DFT results

## tetragonal LaSn₂Zn in #129, on the lattice of YZnSn2
SevenNet-0 (machine-learned potential) results
remark: without LO-TO splitting
top zone-centre optical mode: 157 cm⁻¹

## rock-salt zinc monoxide in #225, -1.5% uniaxial strain along [111]
PBEsol+D4 results
remark: without LO-TO splitting
top zone-centre optical mode: 250 cm⁻¹
measured: ZnO (P63mc): highest zone-centre phonon = 552 cm⁻¹ (the silent B1 mode, at 10 K, by inelastic neutron scattering, on a single crystal)